Computed values

| Formula | Symmetry | System | experiment | Theory | Remark | V/N [A^3/atom] |
|---|---|---|---|---|---|---|
| AgSnAs | P42/mmc, No. 131 | - | - | PET-OMAD-S (machine-learned potential) | - | 25.3 |
| ordered Hf0.25Zr0.75O2 | C2/m, No. 12 | at p = 16 GPa | - | PET-MAD-S 1.6 (machine-learned potential) | - | 10.3 |
| B2 CoFe | Pm-3m, No. 221 | - | volume 11.66 Å³/atom (diffraction) | PBEsol | - | 11.0 |
| Mn3Ga | Pm-3n, No. 223 | - | - | revPBE | doubtful | 11.9 |